Computed values

orthorhombic GaIn4AsSb4 (Imm2); optB88-vdW; theoretical band gap: 0.0 eV
trigonal Hf3S2Se2Te2 (P3m1), -2.25% biaxial strain parallel to (0001); DFT-r2SCAN; theoretical band gap: 0.0 eV
TiNi2Si2 (I4/mmm); HISS; theoretical band gap: 0.0 eV
zinc-blende HgTe, uniaxial strain ε = +2% along [111]; DFT-PBEsol; theoretical band gap: 0.0 eV [experimental value: unstrained HgTe (F-43m): band gap = 0 eV (a semimetal, at an unstated temperature)]
orthorhombic Cr2MnMo3V6 (Cmmm), uniaxial strain ε = +1.2% along [010]; DFT-HSE06; theoretical band gap: 0.0 eV
rhombohedral Zn3HgSeTe3 (R3m); r2SCANh; theoretical band gap: 0.8 eV
monoclinic WTiHfSi6 (P2); WC; theoretical band gap: 0.0 eV
tetragonal Ru2TaZr (P4/mmm); rev-vdW-DF2; theoretical band gap: 0.0 eV
monoclinic MoHgO4 (C2/c), uniaxial strain ε = +2.4% along [100]; r2SCAN0; theoretical band gap: 4.4 eV
monoclinic HfMg2O4 (C2/m), -1.5% biaxial strain parallel to (100); DFT-HSE06; theoretical band gap: 5.6 eV
rhombohedral Zn2HgMgS4 (R3m); DFT-PBEsol; theoretical band gap: 0.9 eV
Cs2CaBrClI2 (Immm); HISS+SOC; theoretical band gap: 5.4 eV